Simulation summary

With r2SCAN+rVV10, we obtain for monoclinic CdGe₂I₆ (C2/m, #12) an atomic volume of 35.8 Å³ per atom.
Calculations on tetragonal BeCdO₂ (I4̄2d, #122) (ε_[100] = +2%, uniaxial) with GGA-PBEsol yield an atomic volume of 10.4 Å³ per atom.
Calculations on tetragonal NbMoPd (P4/nmm, #129) (under biaxial strain of +1% in the (001) plane) with GGA-PBEsol yield an atomic volume of 16.0 Å³ per atom.
Calculations on YGaAl2N4 (Pmm2) (+3.6% uniaxial strain along [010]) with GGA-PBEsol yield an atomic volume of 12.3 Å³ per atom.
With GGA-PBEsol, we obtain for tetragonal Cu₄Sn (I4/m, #87) (under biaxial strain of +0.8% in the (001) plane) an atomic volume of 13.3 Å³ per atom.
With HSE12, we obtain for orthorhombic VWRhPd (Pmmm, #47) an atomic volume of 14.0 Å³ per atom.
With r²SCAN, we obtain for orthorhombic TiMo₃Si₂ (Fmm2, #42) an atomic volume of 14.6 Å³ per atom.
Calculations on rhombohedral NaLaSe₂ (R3̄m, #166) with PBEsol+D3(BJ) yield an atomic volume of 26.2 Å³ per atom.
With HSE12s, we obtain for trigonal SrCaHg₂Sn₂ (P3m1, #156) an atomic volume of 27.9 Å³ per atom.
Calculations on orthorhombic Sn₂Si₂CGe₃ (Amm2, #38) with LDA yield an atomic volume of 20.5 Å³ per atom.
With AM05, we obtain for orthorhombic Sr₂CdSb₂ (Cmc2₁, #36) (ε_[001] = -0.5%, uniaxial) an atomic volume of 33.0 Å³ per atom.
With HISS, we obtain for cubic YbNi₄Cd (F4̄3m, #216) an atomic volume of 14.1 Å³ per atom.
With r²SCAN, we obtain for SrSn2SbAs (C2/m) an atomic volume of 30.5 Å³ per atom.
With GFN1-xTB (tight binding), we obtain for hexagonal close-packed iridium an atomic volume of 15.4 Å³ per atom. When Ir (Fm-3m) is measured, the volume is 14.15 Å³/atom (diffraction).
Calculations on tetragonal Ga₃BP₄ (P4̄m2, #115) with PET-OMAD-S (machine-learned potential) yield an atomic volume of 17.7 Å³ per atom.
With LDA, we obtain for orthorhombic SrAl₂S₂Se₂ (Cccm, #66) an atomic volume of 23.7 Å³ per atom.